We ran PET-OMAD-S (machine-learned potential) on Hf2ZrTi2N5 (hafnium zirconium titanium nitride) (C2/m) and found that its E_f is -1.93 eV per atom.

When K4PtPd intermetallic (R-3m) is calculated with GGA-PBEsol, the E_f is 0.17 eV per atom.

When Sc6Al3GaN10 (Amm2) is calculated with PET-OMAD-S (machine-learned potential), the E_f is -1.57 eV per atom.

We ran GGA-PBEsol on TiV2C3 (Immm) and found that its E_f is -0.66 eV per atom.

When a sheet of NbMoS4 (niobium molybdenum sulfide) (Cm) (1 layer) is calculated with r²SCAN (remark: doubtful: it includes the strain energy of another functional's geometry), the E_f is -1.08 eV per atom.

When SiGe3O8 (P3m1) is calculated with SCAN (remark: doubtful: it includes the strain energy of another functional's geometry), the E_f is -1.94 eV per atom.

When Pb3GeSn2 (Imm2) is calculated with PBE+D3(BJ) (remark: doubtful: it includes the strain energy of another functional's geometry), the E_f is 0.26 eV per atom.

We ran PET-OMat-S (machine-learned potential) on a sheet of TiSnSe4 (titanium tin selenide) (P2/m) (1 layer) (remark: doubtful: it includes the strain energy of another functional's geometry) and found that its E_f is -0.67 eV per atom.

We ran GGA-PBE on Sn2TiGeO8 (P-1) (remark: doubtful: it includes the strain energy of another functional's geometry) and found that its E_f is -1.90 eV per atom.

We ran PET-OMat-S+D3(BJ) (machine-learned potential) on ZrSnS4 (zirconium tin sulfide) (P2/m) and found that its E_f is -1.05 eV per atom.

We ran r2SCAN+SOC on a sheet of WMoTe4 (tungsten molybdenum telluride) (Pmn2_1) (1 layer) (remark: doubtful: it includes the strain energy of another functional's geometry) and found that its E_f is -0.17 eV per atom.

When Rb2SnF6 (rubidium tin fluoride) (P-3m1) is calculated with PW91, the E_f is -2.84 eV per atom.

We ran PBE+D3(BJ) on ZrSnSe4 (P2/m) and found that its E_f is -0.80 eV per atom.

We ran PET-MAD-S 1.6+D3(BJ) (machine-learned potential) on TeSe (C2) and found that its E_f is -0.02 eV per atom.

We ran SCAN on Si5C2Ge2Sn (R3m) (remark: doubtful: it includes the strain energy of another functional's geometry) and found that its E_f is 0.49 eV per atom.

When 1T'-MoTe2 is calculated with LDA (remark: doubtful: it includes the strain energy of another functional's geometry), the E_f is -0.27 eV per atom. When it is measured, the formation enthalpy is -0.2902 eV/atom (powder, 298.15 K, quoted from O'Hare and Hope).